DFT results

monoclinic intermetallic Ba$_{3}$Ag$_{3}$Sn$_{8}$ (space group C2/m) / r2SCAN / formation energy per atom -0.38 eV atom⁻¹
NaPd3Ge2 (space group Imma) / r2SCAN / formation energy per atom -0.50 eV atom⁻¹
Nb5Ir (space group Cmmm) / r2SCAN / formation energy per atom -0.27 eV atom⁻¹
ScIn2Br5 (space group C2/c) / r²SCAN+rVV10 / formation energy per atom -1.33 eV atom⁻¹
NaPu2Br6 (space group R3) / r²SCAN+rVV10 / formation energy per atom -1.86 eV atom⁻¹
Mn2 Rb2 Se6 U1 (space group No. 12) / r²SCAN+rVV10 / formation energy per atom -1.21 eV atom⁻¹
triclinic intermetallic PdAu$_{3}$Zn (space group P-1) / r2SCAN / formation energy per atom -0.20 eV atom⁻¹
triclinic C$_{20}$H$_{32}$Cl$_{2}$MnN$_{4}$O$_{12}$ (space group P-1) / r²SCAN+rVV10 / formation energy per atom -0.45 eV atom⁻¹
orthorhombic intermetallic LaNi$_{2}$In$_{5}$ (space group Immm) / r2SCAN / formation energy per atom -0.39 eV atom⁻¹
orthorhombic LiOSSb (space group Pca2$_{1}$) / r²SCAN+rVV10 / formation energy per atom -1.26 eV atom⁻¹
Ca3Co4P4 (space group I-43m) / r2SCAN / formation energy per atom -0.85 eV atom⁻¹
cubic intermetallic YVFe$_{4}$ (space group F-43m) / r2SCAN / formation energy per atom 0.03 eV atom⁻¹
orthorhombic C$_{8}$H$_{4}$ClF$_{3}$N$_{4}$ (space group P2$_{1}$2$_{1}$2$_{1}$) / r²SCAN+rVV10 / formation energy per atom -0.30 eV atom⁻¹
tetragonal copper aluminum oxide CuAl$_{2}$O$_{4}$ (space group I4$_{1}$/amd) / r²SCAN+U / formation energy per atom -2.62 eV atom⁻¹ [experiment: CuAl2O4 (Fd-3m): formation enthalpy = -1824 kJ/mol (powder, DSC of the reaction with CO)]
rhombohedral Fr$_{2}$O$_{12}$Po$_{3}$Ta (space group R-3m) / r2SCAN / formation energy per atom -1.45 eV atom⁻¹
monoclinic strontium gallium bromide SrGa$_{2}$Br$_{4}$ (space group C2/m) / r²SCAN+rVV10 / formation energy per atom -1.28 eV atom⁻¹